DFT results

Formula; Space group; Case; Method; Remark; Result; experiment
Ca6SeTeS4; C2; -; r²SCAN; -; volume 25.2 Å³ per atom; -
Fe4Ni2AlGa; P-4m2; 1 + 1 superlattice; TPSS; -; "density of states within about 0.4 eV of the Fermi level 0.578 states/eV per atom; spin polarisation near the Fermi level -15.96 %; largest spin moment on one atom 2.635 μB"; -
Mg4NiPdAl2; P-6m2; 1 + 1 superlattice; EAM (force field); -; volume 19.5 Å³ per atom; -
AgAu; P4/nmm; 4 + 4 superlattice; EAM (force field); -; volume 17.4 Å³ per atom; -
Li2Lu2Pd2SiGe; R3m; 2 + 2 superlattice; r²SCAN; -; electron effective mass 0.36 electron masses; -
Sr2LiCuP2; Pmm2; 1 + 1 superlattice; HSE12; -; bulk modulus 56 GPa; -
Cs2Cd2PSb; P4mm; -; r²SCAN; -; formation energy -0.46 eV per atom; -
Ga2TeS; P63mc; -; DFT-LDA; -; hole mass (harmonic mean over directions) 0.311 m_e; -
Sc2AlGaN4; Pm; 3 + 3 superlattice; HSE06+BSE; -; "reflectance at 589 nm 18.21 %; refractive index at 589 nm 2.489"; -
ReSSe; F-43m; -; HSE; -; calculated band gap 1.03 eV; ReSSe (alloy, P-1): optical gap = 1.39 eV (exciton peak in optical absorption)
HfNbS2Te2; P3m1; -; DFT-LDA; -; volume 22.7 Å³ per atom; -
CsSrSb; P4/nmm; -; r²SCAN; -; volume 48.4 Å³ per atom; -
CoPdB2; P21/c; 2 + 2 superlattice; PET-OMat-S (machine-learned potential); -; volume 9.2 Å³ per atom; -
ordered Hf0.5Zr0.5Ge; Pmc21; 2 + 2 superlattice; r²SCAN; -; formation energy -0.78 eV per atom; -
Bi2Se2ICl; P3m1; 1 + 1 superlattice; r²SCAN+D3(BJ); -; volume 32.2 Å³ per atom; -
Pd2NiPtSi2; P21/m; 2 + 2 superlattice; MACE-MPA-0 (machine-learned potential); -; bulk modulus 176 GPa; -
MgCo2In; P4/mmm; -; DFT-LDA; -; density of states within about 0.4 eV of the Fermi level 1.417 states/eV per atom; -
CuHg2BSe2S2; P-4; 2 + 2 superlattice; MACE-MPA-0+D3(BJ) (machine-learned potential); -; formation energy -0.22 eV per atom; -
B2 Mo0.5W0.5; Pm-3m; 1 + 1 superlattice; DFT-LDA; -; bulk modulus 315 GPa; -
ordered LuSb0.5As0.5; R-3m; -; AM05; -; density of states within about 0.4 eV of the Fermi level 0.173 states/eV per atom; -
LaRu2AsSi; I4mm; -; MACE-MPA-0 (machine-learned potential); -; "shear modulus (Hill average) 73.21 GPa; Young's modulus (Hill average) 184.9 GPa; elastic constant C11 226.6 GPa; elastic constant C12 98.83 GPa; elastic constant C13 86.19 GPa; elastic constant C33 182.1 GPa"; -
TaNi4Zn; F-43m; -; r²SCAN; -; volume 12.0 Å³ per atom; -
Ge2InGaBi2Se2; P3m1; 1 + 1 superlattice; r²SCAN+D3(BJ); doubtful; electron effective mass 0.56 electron masses; -
Ga4PN2Sb; I-4; -; MACE-MPA-0 (machine-learned potential); -; bulk modulus 65 GPa; -